Calculated properties

NiAs-type SnCu (P63/mmc) (+1% uniaxial strain along [0001]) was studied in PW91, where its volume per atom equals 19.6 Å3/atom. Measurements on unstrained SnCu (P63/mmc) find a volume of 19.33 Å³/atom (diffraction).
Within PBE+D3, MgZnO2 (P4/mmm) is found to have a volume per atom of 9.7 Å3/atom.
trigonal ordered Si$_{0.5}$Ge$_{0.5}$ (P-3m1, #164) (+2.4% uniaxial strain parallel to [0001]) was studied in DFT-r2SCAN, where its volume per atom equals 21.7 Å3/atom.
Within DFT-r2SCAN, half-Heusler ZnNaAs is found to have a volume per atom of 20.4 Å3/atom.
β-zirconium nitride chloride (at a pressure of 1.5 GPa) was studied in PBE+D3(BJ), where its volume per atom equals 16.7 Å3/atom. When ZrNCl (R-3m) at ambient pressure is measured, the volume is 17.29 Å³/atom (diffraction).
CaAl2Si2-type Cd$_{2}$BaAs$_{2}$ was studied in DFT (LDA), where its volume per atom equals 25.8 Å3/atom.
rock salt hafnium nitride (at a pressure of 1.5 GPa) was studied in DFT-PBEsol, where its volume per atom equals 11.3 Å3/atom. As measured, HfN (Fm-3m) at ambient pressure has a volume of 11.53 Å³/atom (diffraction).
rock salt lanthanum monoselenide (Fm-3m, #225) ((001) plane strained biaxially by +1%) was studied in DFT-PBE, where its volume per atom equals 29.0 Å3/atom. In experiments on unstrained LaSe (Fm-3m), the volume is 27.60 Å³/atom (diffraction).
Within optB88-vdW, Na (Im-3m) is found to have a volume per atom of 35.6 Å3/atom. As measured, it has a volume of 37.71 Å³/atom (5 K, diffraction).
Within DFT-PBEsol, trigonal Al$_{2}$BAs$_{3}$ (P3m1, #156) is found to have a volume per atom of 19.8 Å3/atom.
HgF2 (Fm-3m) (-0.8% uniaxial strain along [111]) was studied in DFT-r2SCAN, where its volume per atom equals 14.3 Å3/atom. Experimentally, unstrained HgF2 (Fm-3m) has a volume of 14.17 Å³/atom (diffraction).
Within PET-OMAD-S (machine-learned potential), monoclinic Ca$_{6}$As$_{2}$PI$_{3}$ (C2/m, #12) is found to have a volume per atom of 29.4 Å3/atom.